Simulation summary

formula; symmetry; system; theory; remark; calculated electronic band gap [eV]; experiment
ordered In0.5Ga0.5; P-6m2; -; PBEsol+D3(BJ)+SOC; -; 0.00; -
ordered CuSn0.5Si0.5O3; Pmm2; -; HSEsol; not the ground state; 2.50; -
rhombohedral LaAlO3; R-3c; -; GW (G0W0 from HSE06); -; 5.69; band gap 5.6 eV (single crystal, optical measurement)
BaAs2Te4; R-3m; -; LDA; doubtful: the gap is so narrow that the bands may be crossed or inverted; 0.13; -
NaZrRhSn; F-43m; -; HSE; -; 1.48; -
TaV2Mo3; Cmmm; -; HSE; -; 0.00; -
ordered Mg0.2Cd0.4Zn0.4Se; Imm2; at the lattice parameters of MgCd2Zn2S5; HSE; -; 2.60; -
ordered Mg0.25Zn0.75S0.75Te0.25; P3m1; -; r2SCAN0; -; 2.44; -